Computed values

* Ge2LaO8Ta (space group I-4m2): r²SCAN density 6.481 g/cm³, mean distance to the nearest neighbour 1.838 Å, lattice constant a 6.986 Å, lattice constant c 6.228 Å, mean distance from the La site to its 8 nearest neighbours 2.418 Å
* HgN2 (mercury nitride) (space group C2/m): WC (remark: doubtful: it includes the strain energy of another functional's geometry) formation energy 0.1 eV per atom
* intermetallic YPd2Al (space group P63/mmc): r²SCAN volume 19 Å³ per atom
* BaSi2 (space group P6/mmm): SevenNet-0 (machine-learned potential) lowest optical phonon at the zone centre (negative if imaginary) -31.85 cm⁻¹
* cadmium diphosphide (CdP2) (space group Pna21), -2.4% (001) biaxial strain: PET-OMat-S (machine-learned potential) volume 23 Å³ per atom; vs experiment: unstrained CdP2 (Pna21): volume = 23.07 Å³/atom (diffraction)
* SnSi7 (space group Cm): GFN1-xTB (tight binding) calculated band gap 0.2 eV
* PtSe2Br6 (space group P-1): rVV10 formation energy -0.4 eV per atom
* LiTa3O8 (lithium tantalum oxide) (space group C2/c): rev-vdW-DF2 (remark: doubtful: it includes the strain energy of another functional's geometry) formation energy -3.0 eV per atom
* Y2MnV3Al4C2 (space group Fmmm): r²SCAN (remark: not the ground state) density of states within about 0.4 eV of the Fermi level 0.440 states/eV per atom, spin polarisation near the Fermi level -4.69 %, largest spin moment on one atom 2.695 μB
* CuAlTe2 (space group I-42d): HSE lattice constant a 6.071 Å, lattice constant c 12.01 Å, density 5.189 g/cm³, mean distance to the nearest neighbour 2.613 Å, shortest distance from Te to its first shell of neighbours 2.606 Å, longest distance from Te to its first shell of neighbours 2.632 Å; vs experiment: a = 5.976, c = 11.8 Å (chalcopyrite, 298 K), density = 5.5 g/cm³ (chalcopyrite)
* Cd3Mg3Se5Te (space group P3m1): MACE-MPA-0 (machine-learned potential) formation energy -0.9 eV per atom
* intermetallic TiCoAl (space group I4mm): HSE calculated band gap 0.0 eV
* magnesium cyanamide (MgCN2) (space group R-3m): AFQMC cohesive energy 5.389 eV/atom
* intermetallic Sc2MnIr2Sn (space group P-3m1): MACE-MPA-0 (machine-learned potential) lowest optical phonon at the zone centre (negative if imaginary) 78.20 cm⁻¹
* ordered Sc0.2Ga0.8N (space group I-4m2): GGA-PBEsol (remark: without LO-TO splitting) highest zone-center phonon 714 cm⁻¹
* L12 Pd3Sn (space group Pm-3m): MACE-MPA-0 (machine-learned potential) (remark: without LO-TO splitting) highest zone-center phonon 189 cm⁻¹
* hexagonal cadmium sulfide, -1% uniaxial deformation along [11-20]: GGA-PBEsol lowest optical phonon at the zone centre (negative if imaginary) 42.30 cm⁻¹, mean lattice thermal conductivity at 300 K 13.42 W/(m K), lattice thermal conductivity across the c axis at 300 K 13.18 W/(m K), lattice thermal conductivity along the c axis at 300 K 13.92 W/(m K), mean lattice thermal conductivity at 300 K with a single isotope of each element 14.11 W/(m K); vs experiment: unstrained CdS (P63mc): thermal conductivity = 15.9 W/(m K) (287 K), thermal conductivity = 20 W/(m K) (along c, 300 K); unstrained CdS (greenockite, P63mc): thermal conductivity = 14 W/(m K) (in the basal plane)
* intermetallic AuPd (space group Pmmn): GGA-PBEsol (remark: doubtful) mean Fermi velocity 3.200 10⁵ m/s
* intermetallic CaAlLaAg (space group P4mm): r2SCAN+SOC volume 26 Å³ per atom
* sodium bismuth titanate (NaBiTi2O6) (space group C2/m): HSE volume 15 Å³ per atom
* trimolybdenum phosphide (Mo3P) (space group Pm-3n): PBEsol+DMFT largest lasting moment of a d shell in the paramagnet 0.023 μB, largest instantaneous moment of a d shell 1.743 μB, mass enhancement of the quasiparticles 1.090
* SrCa2N2 (space group P-3m1): r²SCAN formation energy -0.8 eV per atom
* ordered Sn0.25Si0.75 (space group P3m1), -1% uniaxial deformation along [0001]: GGA-PBEsol volume 23 Å³ per atom
* RbAuF6 (rubidium gold fluoride) (space group R-3m): GGA-PBEsol hole mass (harmonic mean over directions) 4.227 m_e, shear modulus (Hill average) 5.74 GPa, Young's modulus (Hill average) 15.10 GPa, elastic constant C11 22.57 GPa, elastic constant C12 10.42 GPa
* 1T-tin diselenide: HSE06+BSE median energy of the optical transitions 4.091 eV
* In5NSb4 (space group I-4): SevenNet-0 (machine-learned potential) lowest optical phonon at the zone centre (negative if imaginary) 43.28 cm⁻¹
* ordered SnS1.5Te0.5 (space group P3m1): r2SCAN+rVV10 volume 25 Å³ per atom
* intermetallic Zr3PdZn2 (space group P4/mmm): PET-MAD-S 1.6 (machine-learned potential) (remark: doubtful: it relaxed to a cell whose proportions differ from the given one's by over 8%) volume 18 Å³ per atom
* SrYAu2Ga2 (space group P-3m1): BLYP formation energy -0.8 eV per atom
* Ta4W (space group R-3m): AM05 density of states within about 0.2 eV of the Fermi level 1.061 states/eV per atom
* Sr2In2O2Te3 (space group C2/m): r2SCAN+D4 calculated band gap 0.8 eV
* Ti2PdN (space group P63/mmc): MS2 calculated band gap 0.0 eV